First-principles data

Crystal	Space group	System	Functional	Result	measured
LiSrGa4	P6/mmm, no. 191	-	DFT (r2SCAN)	shear modulus 25 GPa; Young's modulus 63 GPa	-
CaTh4As5(010) surface	Immm, no. 71	-	DFT (r2SCAN)	surface energy 0.8 J/m²	-
Ti2B3(010) surface	Cmcm, no. 63	-	DFT (r2SCAN)	work function 3.8 eV	-
LN-type zinc tin trioxide	-	-	DFT (r2SCAN)	Fröhlich coupling α of the electrons 1.18; binding of the electrons' large polaron 75.1 meV; mass of the electrons' large polaron 0.278 mₑ; Fröhlich coupling α of the holes 4.71; binding of the holes' large polaron 315.1 meV; mass of the holes' large polaron 13.091 mₑ	-
MgFeGaO4	Imma, no. 74	-	DFT (r2SCAN)	formation energy -2.2 eV per atom	-
Pt3Au2	R-3m	-	DFT (r2SCAN)	bulk modulus 221 GPa	-
AcVO4	P21/c, no. 14	-	r2SCAN+rVV10	net magnetic moment 0.0 μB per atom	-
Cu2TiO3	Cmc21, no. 36	-	Boltzmann equation in r2SCAN	share of the lattice thermal conductivity that is tunnelling between modes at 300 K by the Boltzmann equation in r2SCAN 15.60 %; ratio of the best direction's lattice thermal conductivity to the worst's at 300 K by the Boltzmann equation in r2SCAN 1.56; lattice thermal conductivity in its worst direction at 300 K by the Boltzmann equation in r2SCAN 1.48 W/(m K); mean width of the phonons, as a share of their frequency, in r2SCAN at 300 K 4.0 %; mean lattice thermal conductivity in r2SCAN at 300 K 1.99 W/(m K)	-
spinel magnesium orthogermanate	-	-	r2SCAN, at 300 K with vibrations	volume at 300 K with vibrations by r2SCAN 10.14 Å³ per atom	volume = 10.01 Å³/atom (diffraction)
chalcopyrite lithium selenoindate	-	-	AMSET without the carriers' screening of phonons (r2SCAN's bands fitted to HSE06's, with spin-orbit coupling)	share of polar phonons in the pure crystal's scattering of electrons at 600 K 98 %; ratio of the best axis's peak power factor with electrons at 600 K by AMSET to the worst axis's at that doping 1.2; peak power factor with electrons at 600 K by AMSET along the best axis 3.2 μW/(cm K²); conductivity with 10¹⁹ electrons per cm³ at 600 K by AMSET 57 S/cm; mobility with 10¹⁹ electrons per cm³ at 600 K by AMSET 36 cm²/(V s)	-
Li5Ni3N3	P-62m	-	DFT-PBEsol	phonon-limited resistivity at 300 K along the best direction 1.14 μΩ cm; ratio of the highest to the lowest resistivity by direction 48.79; phonon-limited resistivity at 77 K by Ziman's formula 0.34 μΩ cm; rise of the phonon-limited resistivity with temperature at 300 K 0.438 % per K; Drude lifetime of the electrons at 300 K 59.1 fs; plasma energy in PBEsol 5.01 eV	-
La2In(11-20) surface	P63/mmc, no. 194	-	DFT-PBEsol	work function 3.2 eV	-
Nb3Rh7(010) surface	Cmmm, no. 65	-	DFT (r2SCAN)	work function 4.8 eV	-
Ca2Fe2N3	C2/m, no. 12	-	DFT (r2SCAN)	density 4.20 g/cm³; energy above competing phases 6 meV/atom; cohesive energy 4.71 eV/atom	-
YMoN2	Pnma, no. 62	-	Boltzmann equation in r2SCAN	share of the lattice thermal conductivity that is tunnelling between modes at 300 K by the Boltzmann equation in r2SCAN 1.00 %; mean width of the phonons, as a share of their frequency, at 300 K by the Boltzmann equation in r2SCAN 0.50 %	-
Ba3Pt4In4	I-43m	-	DFT (r2SCAN)	shear modulus 14 GPa; Young's modulus 38 GPa	-
Ca4MnO5	R-3m, no. 166	-	DFT (r2SCAN)	density 3.74 g/cm³; energy above competing phases 27 meV/atom; cohesive energy 5.51 eV/atom	-
dipotassium tetrafluoroberyllate	Pnma, no. 62	-	hybrid DFT (HSE06)	calculated band gap 9.6 eV	-
Mg4Ag3	I4/mmm, no. 139	-	DFT (r2SCAN)	phonon-limited resistivity at 300 K along the best direction 4.35 μΩ cm	-
Sr3MgSi8	R32	-	DFT (r2SCAN)	volume 22 Å³ per atom	-
Ti2Mo2C3	R-3m, no. 166	-	DFT (r2SCAN)	formation energy -0.6 eV per atom	-
MgHfF6	R-3, no. 148	-	DFT (r2SCAN)	shear modulus 25 GPa; Young's modulus 43 GPa	-
In3AlP4	I-42m	temperature: 300	Boltzmann equation in r2SCAN+rVV10	mean lattice thermal conductivity at 300 K by the Boltzmann equation in r2SCAN 35.28 W/(m K); lattice thermal conductivity in its worst direction at 300 K by the Boltzmann equation in r2SCAN 33.59 W/(m K); ratio of the best direction's lattice thermal conductivity to the worst's at 300 K by the Boltzmann equation in r2SCAN 1.08; mean width of the phonons, as a share of their frequency, in r2SCAN with dispersion forces at 300 K 0.5 %	-
high-temperature clinoenstatite (magnesium metasilicate)	-	temperature: 300	Boltzmann equation in the hybrid HSE06	mean lattice thermal conductivity at 300 K by the Boltzmann equation in HSE06 7.49 W/(m K); lattice thermal conductivity in its worst direction at 300 K by the Boltzmann equation in HSE06 5.54 W/(m K); ratio of the best direction's lattice thermal conductivity to the worst's at 300 K by the Boltzmann equation in HSE06 1.96; mean width of the phonons, as a share of their frequency, at 300 K by the Boltzmann equation in HSE06 1.67 %; share of the lattice thermal conductivity that is tunnelling between modes at 300 K by the Boltzmann equation in HSE06 8.51 %	MgSiO3 (enstatite, Pbca): thermal conductivity = 4.34 W/(m K) (293 K)
Ge2SiAs3	C2/m, no. 12	-	r2SCAN with spin-orbit coupling	inversion energy by r2SCAN (negative if inverted) 1.09 eV	-
Li3Sr3Ni4N4	Immm, no. 71	-	DFT (LDA)	volume 16 Å³ per atom	-
Cr3Rh7(111) surface	C2/m, no. 12	-	DFT (r2SCAN)	work function 4.2 eV	-
Ti4NbC4(201) surface	C2/m, no. 12	-	DFT (r2SCAN)	surface energy 2.4 J/m²	-
naldrettite (Pd2Sb)	-	(111) face	DFT (r2SCAN)	surface energy 0.9 J/m²	-
Pt2Bi3Sb	P21	-	DFT (r2SCAN)	volume 25 Å³ per atom	-
scheelite-type calcium molybdenum oxide	I41/a, no. 88	-	an independent-particle absorption spectrum (r2SCAN, shifted to HSE06's gap)	calculated height of the onset of absorption above the band gap 0.27 eV; birefringence at 589 nm 0.063; refractive index at 589 nm 2.07	size of the birefringence = 0.011 (powellite, at 589 nm), refractive index = 2 (powellite)
Sc2TcGe2	P4/mbm, no. 127	-	DFT (r2SCAN)	spread of the superconducting gap over the Fermi surface in r2SCAN, with any correction for spin-orbit coupling 100 %; London penetration depth without defects in r2SCAN, with any correction for spin-orbit coupling 82 nm; coherence length without defects in r2SCAN, with any correction for spin-orbit coupling 147 nm; product of λ and the phonons' mean square energy in r2SCAN, with any correction for spin-orbit coupling 198 meV²; logarithmic mean energy of the phonons that couple 10.7 meV	-